First-principles data

With TASK, we obtain for ordered RbSbS$_{0.5}$TeSe$_{0.5}$ (space group P1, #1) an electron effective mass m* of 0.59 m0. With GGA-PBEsol, we obtain for ScCd$_{3}$AlO$_{6}$ (space group R3m, #160) (at 12 GPa) (remark: without LO-TO splitting) a highest Γ-point phonon frequency of 747 cm^-1. Calculations on TaRu2Cu (space group Fm-3m) with HSE (remark: doubtful: it includes the strain energy of another functional's geometry) yield an E$_{f}$ of -0.17 eV/atom. With r²SCAN, we obtain for Zn$_{3}$Ag (space group P-6m2, #187) a calculated E$_{gap}$ of 0.00 eV. Experimentally, Ag0.25Zn0.75 (alloy, P63/mmc) has a band gap of 0 eV (a metal, no gap). Calculations on TaMo$_{2}$S$_{5}$Se (space group P3m1, #156) with rVV10 yield a mean density of states in a window of roughly ±0.2 eV centred on E$_{F}$ of 0.292 states/eV per atom. Calculations on CdGa2S4 (space group P-42m) with r²SCAN yield a volume of 22.8 Å3/atom. Experiment gives CdGa2S4 (I-4) a volume of 22.37 Å³/atom (diffraction). Calculations on YScPt (space group P4/nmm, #129) with HSE yield a calculated E$_{gap}$ of 0.00 eV. Calculations on ordered In$_{0.2}$Al$_{0.8}$Sb (space group I-4m2, #119) (biaxial ε$_{∥}$ = -1.6%, (001) plane) with r²SCAN yield a calculated E$_{gap}$ of 1.27 eV.